AMSET without the carriers' screening of phonons (r2SCAN's bands fitted to HSE06's, with spin-orbit coupling) predicts that ordered Mg0.4Cd0.6Te0.2S0.8 in I-4m2, #119 has a mobility of holes at 600 K by AMSET of 8 cm²/(V s), a peak power factor with holes at 600 K by AMSET of 12.6 μW/(cm K²), a Seebeck coefficient with 10¹⁹ holes per cm³ at 600 K by AMSET of 479 μV/K, a peak figure of merit with holes at 600 K for an assumed lattice of 0.53, a mobility of holes at 600 K by AMSET along the second-best axis of 11 cm²/(V s) and a rate at which polar phonons scatter holes in the pure crystal at 600 K of 281.7 per ps.
HSE06 predicts that Ag2MgGeO4 in I-4 (remark: with a line 92% as strong at 738 cm⁻¹) has a frequency of the strongest infrared line in HSE06 of 467 cm⁻¹.
r2SCAN gives the (20-21) surface of ThAl3 in P63/mmc a surface energy of 1.28 J/m².
r2SCAN predicts that inverse Heusler GaCoFe2 has a volume of 11.8 Å³ per atom. Measurements on GaCoFe2 (Fm-3m) find a volume of 11.99 Å³/atom (diffraction).
r2SCAN predicts that CuDy2S in Cmcm, #63 (remark: 4f moments left out) has a net moment of 0.00 μB per atom.
HSE06+D3 gives InAsSe3 in Cmc21, #36 a net moment of 0.00 μB per atom.
HSE06 predicts that In2CuAsS2 in I-4m2, #119 has a calculated band gap of 0.67 eV.
r2SCAN predicts that rock-salt YS in Fm-3m, #225 has a density of 4.76 g/cm³, a cohesive energy of 5.80 eV/atom and a states at Fermi level of 0.448 per eV per atom. In the lab, YS (Fm-3m) shows a density of 4.83 g/cm³.
r2SCAN predicts that Cd2OS in I-42d, #122 has a lattice thermal conductivity along a at 300 K by the Boltzmann equation in r2SCAN of 5.33 W/(m K), a lattice thermal conductivity along b at 300 K by the Boltzmann equation in r2SCAN of 5.33 W/(m K), a lattice thermal conductivity along c at 300 K by the Boltzmann equation in r2SCAN of 4.87 W/(m K), a free path beyond which half of the heat is carried at 300 K by the Boltzmann equation in r2SCAN of 39.6 nm, a mean lattice thermal conductivity with one isotope of each element at 300 K by the Boltzmann equation in r2SCAN of 5.29 W/(m K) and a share of the heat-carrying phonons' scattering that is by four-phonon collisions at 300 K by the Boltzmann equation in r2SCAN of 20.1 %.
r2SCANh gives Pb3O4 in P42/mbc, #135 a volume of 18.6 Å³ per atom. In the lab, it shows a volume of 18.20 Å³/atom (293 K, diffraction).
G₀W₀@r2SCAN (with r2SCAN's spin-orbit coupling added) gives Ga3O3N in R-3m, #166 a calculated least direct gap by G0W0 with spin-orbit coupling of 3.93 eV and a calculated excess of the least direct gap over the band gap by G0W0 with spin-orbit coupling of 0.00 eV.
r2SCAN predicts that BeZnPb2As4 in I-4 (remark: without scattering by electrons) has a lattice thermal conductivity along a at 300 K by the Boltzmann equation in r2SCAN of 10.28 W/(m K), a lattice thermal conductivity along b at 300 K by the Boltzmann equation in r2SCAN of 10.28 W/(m K), a lattice thermal conductivity along c at 300 K by the Boltzmann equation in r2SCAN of 8.71 W/(m K), a mean lattice thermal conductivity with one isotope of each element at 300 K by the Boltzmann equation in r2SCAN of 9.84 W/(m K) and a lattice thermal conductivity in its best direction at 300 K by the Boltzmann equation in r2SCAN of 10.28 W/(m K).